Computed values

CH4N2O (#62), at p = 6 GPa by HSE06+D3 -> calculated E_g 6.52 eV
intermetallic Pb7Bi2 (#162) by PET-MAD-S 1.6 (machine-learned potential) -> heat of formation 0.05 eV per atom
In5AsSb4 (#160), +3% (0001) biaxial strain by PET-MAD-S 1.6 (machine-learned potential) -> total energy per atom referenced to zero strain 16.73 meV per atom, mean in-plane stress σ_∥ (positive = tensile) 2.587 GPa
tungsten molybdenum telluride WMoTe4, free-standing 2D crystal by WC -> density of electronic states g(E) within roughly 0.2 eV on either side of the Fermi level 0.160 states/eV per atom
vanadium hafnium platinum sulfide VHf2Pt2S10 (#164) by PBE0 -> highest spin magnetic moment among all atomic sites 1.259 μ_B
C8H4Br2O2 (#15) by r²SCAN+D3(BJ) -> V/N 12.9 Å3/atom [expt.: volume 13.29 Å³/atom (200 K, diffraction)]
Sr3TiGeO7 (#107) by rigid-ion Morse (force field) -> lowest ω_opt(Γ) (< 0 if imaginary) 90.35 cm^-1
vanadium hafnium selenide VHf2Se6 (#162) by r²SCAN+rVV10 -> density of electronic states g(E) within roughly 0.2 eV on either side of the Fermi level 0.345 states/eV per atom, spin polarisation in the vicinity of the Fermi level 66.46 %, highest spin magnetic moment among all atomic sites 1.508 μ_B